First-principles data

galena (lead sulfide)
functional: PBEsol
Poisson's ratio (Hill average): 0.271
longitudinal speed of sound in a polycrystal: 3.640 km/s
transverse speed of sound in a polycrystal: 2.040 km/s
elastic Debye temperature: 228.9 K
expt.: Poisson's ratio 0.267 (isotropic-solid value), longitudinal speed of sound 3.649 km/s (295 K, Voigt-Reuss-Hill average of measured elastic constants), transverse speed of sound 1840 m/s (cubic, 298 K), Debye temperature 229 K (from elastic constants)